Calculated properties

Crystal & Symmetry & System & Theory & Computed band gap [eV] & experimental value \\
\hline
K₂GeCl₆ & I4/m, No. 87 & - & HSE06 & 3.3 & - \\
GaAl3As2Bi2 & P3m1 & on the lattice of GaAl3As2Sb2 & HSE06 & 0.0 & - \\
Pb2Hg4Se3S3 & P1 & +3% biaxial strain in the (001) plane, other dimensions held & HSE06 & 1.8 & - \\
HOF & P2₁2₁2₁, No. 19 & at 3 GPa & HSE06+D3 & 6.4 & - \\
BiTeF & P63mc & - & PBE0-1/3+SOC & 2.2 & - \\
AgP₂ & P2₁/c, No. 14 & +1% biaxial strain in the (100) plane & r2SCAN & 0.9 & - \\
Sn₃Sb₂Se₆ & P3̄1m, No. 162 & - & r2SCAN & 0.0 & - \\
BAl₃P₂As₂ & Pmm2, No. 25 & - & RS-DDH & 1.5 & - \\
BaCa₂Te₃ & P3̄m1, No. 164 & - & LDA (VWN) & 1.3 & - \\
CdI2-type PtO₂ & - & - & HSE06+D3(BJ) & 2.9 & PtO2 (P-3m1): band gap = 1.3 eV (film, optical) \\
ZnAu₄Ge₂ & P4/mmm, No. 123 & on the lattice of Rh4ZnGe2 & HSE03+SOC & 0.0 & - \\
Lu2Cu2S2TeSe & Cm & - & HSE06 & 1.7 & - \\
Cu₂SbTe & P6̄m2, No. 187 & - & HSE06 & 0.0 & - \\
PbCdTeO₆ & P312, No. 149 & - & r2SCAN0 & 3.4 & - \\
SnPb₃Te₄ & P4/mmm, No. 123 & - & r2SCAN-L & 0.6 & - \\
Ta3AsP2 & P-6m2 & - & r2SCAN & 0.0 & - \\